{"formula": "tetragonal Sr₇NiSn₈O₂₄", "sg": "P4mm", "xc": "r2SCANh", "calculated band gap [eV]": 2.4}
{"formula": "Ruddlesden-Popper Sr₂TiO₄", "xc": "DD-r2SCANH with spin-orbit coupling", "calculated band gap [eV]": 4.3, "lab value": "band gap = 3.25 eV (powder, photoelectrochemical photocurrent spectrum)"}
{"formula": "trigonal TiPt₆In₂", "sg": "P-3m1", "xc": "r2SCAN meta-GGA", "bulk modulus [GPa]": 182}
{"formula": "rhombohedral Sr₃PbGa₂Ta₂O₁₂", "sg": "R-3", "xc": "r2SCAN meta-GGA", "volume [Å³/atom]": 12}
{"formula": "trigonal Sc₂ZrCd₂B₄", "sg": "P-3m1", "xc": "r2SCAN meta-GGA", "net magnetic moment [μB/atom]": 0.0}
{"formula": "orthorhombic SbAs₃O₆", "sg": "P2₁2₁2₁", "xc": "DFT (PBEsol)", "shear modulus [GPa]": 18, "Young's modulus [GPa]": 42}
{"formula": "hexagonal Ru₃Be(30-31) surface", "sg": "P6₃/mmc", "xc": "r2SCAN meta-GGA", "work function [eV]": 4.9}
{"formula": "hexagonal ErPt₂Al₃(11-21) surface", "sg": "P6/mmm", "xc": "r2SCAN meta-GGA", "surface energy [J/m2]": 1.7}
{"formula": "trigonal Zn₄Ta₂O₉", "sg": "P-3c1", "case": "hydrogen interstitial (Hᵢ)", "xc": "r2SCAN, against HSE06's band edges", "defect's donor level, below the conduction-band bottom [eV]": 1.38, "defect's acceptor level, above the valence-band top [eV]": 3.38, "defect's deepest level, from the nearer band edge [eV]": 1.38, "formation energy of interstitial H⁺ at the valence-band top, from H2 gas [eV]": -1.75}
{"formula": "triclinic CeBiHf₁₀O₂₄", "sg": "P1", "xc": "HSE06 hybrid DFT", "calculated band gap [eV]": 1.5}
{"formula": "pyrochlore Pb₄Ru₄O₁₃", "xc": "r2SCAN meta-GGA", "lead of the lowest order, collinear or not, over parallel spins [meV per magnetic atom]": 131}
{"formula": "FeNbO4", "sg": "Pmma", "xc": "r2SCAN+U", "largest atomic moment [μB]": 3.86, "magnetisation [T]": 0.00, "lead of parallel spins over the best other order [meV per magnetic atom]": -145}
{"formula": "tetragonal TiMo₂Au(001) surface", "sg": "P4₂/mmc", "xc": "r2SCAN meta-GGA", "surface energy [J/m2]": 2.3}
{"formula": "S-phase MgCuAl₂(130) surface", "xc": "r2SCAN meta-GGA", "surface energy [J/m2]": 1.1}
{"formula": "La3CSb", "sg": "Pnma", "xc": "r2SCAN meta-GGA", "formation energy [eV/atom]": -0.8}
{"formula": "orthorhombic Mg₃GeS₄", "sg": "Cmmm", "xc": "HSE06 hybrid DFT", "calculated least direct gap [eV]": 2.79, "calculated band gap with spin-orbit coupling [eV]": 2.27}
{"formula": "hexagonal Ir₂Si₃", "sg": "P6₃/mmc", "xc": "r2SCAN meta-GGA", "net magnetic moment [μB/atom]": 0.0}
{"formula": "monoclinic GdAg₁₄Cd₆GaSn₆Te₁₄Se₁₄", "sg": "C2", "xc": "r2SCAN+rVV10", "volume [Å³/atom]": 30}
{"formula": "AgVF6", "sg": "Ia-3", "xc": "r2SCAN meta-GGA", "formation energy [eV/atom]": -2.6}
{"formula": "trigonal KW₇N₁₂", "sg": "P-31m", "case": "hydrogen interstitial (Hᵢ)", "xc": "BEEF-vdW", "remark": "in a cell of 20 atoms", "binding energy of one added H atom [eV]": 1.30, "volume that one added H atom takes up [Å³]": 0.2}
{"formula": "cubic Co₄TlAs₁₂", "sg": "Im-3", "xc": "r2SCAN meta-GGA", "net magnetic moment [μB/atom]": 0.0}
{"formula": "InAs3O9", "sg": "Pna21", "case": "(210) surface", "xc": "r2SCAN meta-GGA", "remark": "perhaps lowered by a distortion", "surface energy [J/m2]": 0.6}
{"formula": "tetragonal Hf₂TaN₃", "sg": "I4/mmm", "xc": "r2SCAN meta-GGA", "density [g/cm³]": 14.25, "energy above competing phases [meV/atom]": 148, "cohesive energy [eV/atom]": 7.45, "states at Fermi level [per eV per atom]": 0.32}
{"formula": "monoclinic Na₂SnSe₂(10-2) surface", "sg": "P2/c", "xc": "r2SCAN meta-GGA", "surface energy [J/m2]": 0.2}